We ran PBE on GaAlP2 (R3m) (R3m order with 38% unlike pairs) and found that its formation energy from the elements is -0.52 eV/atom.
We ran PBEsol on Ni3TeO6 (No. 146) and found that its formation energy from the elements is -0.89 eV/atom. In experiments on it, the formation enthalpy is -1265 kJ/mol (powder, 298 K, transpiration vapour pressure).
We ran PBE on Dy2La3CoPb3 (P63/mcm) and found that its formation energy from the elements is -0.47 eV/atom.
When Pb2HgS3 (Immm) is calculated with PET-OMat-S (machine-learned potential), the formation energy from the elements is -0.33 eV/atom.
We ran PBEsol on Ge4SeS3 (No. 6) (remark: doubtful: it includes the strain energy of another functional's geometry) and found that its formation energy from the elements is -0.29 eV/atom.
We ran LDA on SrPbHf2O6 (No. 123) and found that its formation energy from the elements is -3.32 eV/atom.
When HgZnSe2 (No. 156) is calculated with PET-OMat-S (machine-learned potential), the formation energy from the elements is -0.42 eV/atom.
When Pb2TiSnO6 (No. 123) is calculated with LDA, the formation energy from the elements is -2.16 eV/atom.
When In2Ga2NAs3 (R3m) is calculated with r2SCAN, the formation energy from the elements is -0.22 eV/atom.
When Ta2TiVC4 (C2/m) is calculated with optB86b-vdW (remark: doubtful: it includes the strain energy of another functional's geometry), the formation energy from the elements is -0.73 eV/atom.
We ran PBEsol on paraelectric LiTaO3 and found that its formation energy from the elements is -2.75 eV/atom. When LiTaO3 (rhombohedral, R3c) is measured, the formation enthalpy is -1416 kJ/mol (powder, 298 K, oxide melt solution calorimetry with thermochemical cycle).
We ran PET-MAD-S 1.6 (machine-learned potential) on CuTlAl (No. 69) (remark: doubtful: it relaxed to a cell whose proportions differ from the given one's by over 8%) and found that its formation energy from the elements is 0.14 eV/atom.
We ran PBE on YScAlN3 (Imm2) and found that its formation energy from the elements is -1.39 eV/atom.
When CdNiCl4 (C2/m) is calculated with LDA, the formation energy from the elements is -1.08 eV/atom.
We ran SevenNet-l3i5 (machine-learned potential) on SnSi7C8 (No. 156) and found that its formation energy from the elements is -0.06 eV/atom.
When HfZr2N3 (P63/mmc) is calculated with PET-OMat-S (machine-learned potential), the formation energy from the elements is -1.77 eV/atom.